Simulation summary

compound; symmetry; system; measured; method; remark; result
TiSb3P; Pm; +1% strain applied along the [010] axis; -; optPBE-vdW; -; "DOS within ~0.2 eV of E_F 0.673 states/eV per atom; E_strained − E_unstrained 0.740 meV per atom; applied uniaxial stress (σ > 0 for tension) 0.815 GPa"
HgPb4Se4Te; I4mm; -; -; GFN1-xTB (tight binding); -; average volume per atom 26.4 Å³ per atom
C2H7N3O2; P-1; -2.4% (010) biaxial strain; -; optB88-vdW; -; calculated energy band gap 3.67 eV
InGaS3; Cmc21; -1.2% (010) biaxial strain; -; SevenNet-l3i5+D3(BJ) (machine-learned potential); -; average volume per atom 21.9 Å³ per atom
AsOF; P21; starting from the P21 structure; -; HSE06+D3(BJ); -; calculated energy band gap 5.32 eV
AgAlTiS4; C2; -; -; GGA-PBEsol; -; E_form -0.88 eV per atom
Nb2GeSTe; P3m1; -; -; PET-OMAD-S (machine-learned potential); doubtful: it includes the strain energy of another functional's geometry; E_form -0.52 eV per atom
Cs2NaRhF6; Fm-3m; -; -; SG4; -; CBM effective mass 1.91 m0
BaAgCrTe3; P21/m; ferromagnetic (010) sheets with alternating magnetization; -; HSE; doubtful: it includes the strain energy of another functional's geometry; energy difference ΔE relative to the ferromagnetically initialised solution 32.26 meV per Cr atom
Sc2OsCu; P4/mmm; -; -; HSE; -; "DOS within ~0.2 eV of E_F 0.415 states/eV per atom; average v_F 6.144 10⁵ m/s; G_H 55.99 GPa; Young's modulus (Voigt–Reuss–Hill average) 143.6 GPa; C11 225.4 GPa; C12 73.24 GPa"
FeCo3Pd; P1; P1 ordered phase; -; GGA-PBEsol; -; E_form 0.07 eV per atom
Hg2Mg4S3Se3; P3m1; -; -; TASK; -; CBM effective mass 0.24 m0
BaScRhO6; P-31c; -; -; HSE; -; total magnetic moment per atom 0.22 μB per atom
InAl3P3Sb; Pmm2; -; -; LDA; doubtful; hole eff. mass (directional harmonic avg.) 0.255 m0
La4O3; I4/mmm; -; -; SevenNet-0 (machine-learned potential); -; average volume per atom 19.9 Å³ per atom
C16H11IO; P1; -; -; r²SCAN+D3(BJ); -; average volume per atom 10.9 Å³ per atom
MnNi5Al; P4/mmm; -; -; GGA-PBEsol; not the ground state; average volume per atom 11.8 Å³ per atom
scheelite-type strontium molybdate; -; -; -; r²SCAN; -; CBM effective mass 2.52 m0
Ba2MgS3; P-3m1; -; -; SevenNet-0 (machine-learned potential); -; frequency of the lowest Γ-point optical mode (negative values denote imaginary frequencies) 31.79 cm^-1
CuMnO2; P-1; -1% (001) biaxial strain; -; GGA-PBEsol; -; calculated energy band gap 0.55 eV
mitrofanovite Pt3Te4; -; under 2 GPa pressure; Pt3Te4 (trigonal layered mitrofanovite, R-3m) at ambient pressure: band gap 0 eV (metallic, no gap); SOGGA; -; calculated energy band gap 0.00 eV
LaRuMnSi2; I-4m2; -; -; r²SCAN; -; average volume per atom 17.7 Å³ per atom
Y4Pt4GaSn; P4/mnc; -; -; OFR2; -; DOS within ~0.4 eV of E_F 0.554 states/eV per atom
Cd3BeS2Te2; Pm; -0.75% biaxial strain in the (001) plane; -; LC-ωPBE; -; calculated minimum direct band gap 6.103 eV
In5NAs4; I4/mmm; -; -; r²SCAN; -; average volume per atom 21.3 Å³ per atom
C2GeSi; R3m; -; -; PET-MAD-S 1.6 (machine-learned potential); -; E_form 0.40 eV per atom
SrMnWO6; P312; -; -; BEEF-vdW; doubtful; CBM effective mass 5.33 m0
Cs3RhClF5; Cm; on the lattice of Rb3RhClF5; -; HSE; -; calculated minimum direct band gap 4.274 eV
SiP2O7; P63/m; -2% biaxial strain in the (0001) plane; unstrained SiP2O7 (P21/c): volume 11.01 Å³/atom (diffraction); GGA-PBEsol; -; average volume per atom 11.3 Å³ per atom
CdZn3S3Te; R3m; -; -; GGA-PBEsol; -; "unit cell dimension a 8.021 Å; length of lattice vector c 9.730 Å; calculated density 4.891 g/cm3; mean NN distance 2.402 Å"
MnGeO2; Cmc21; -2% (010) biaxial strain; -; r²SCAN+rVV10; -; "first-shell Ge bond distance (max.) 1.899 Å; relative change in the (010) interplanar spacing 1.618 %"
CuGePS; R3m; -; -; HSE; -; E_form -0.30 eV per atom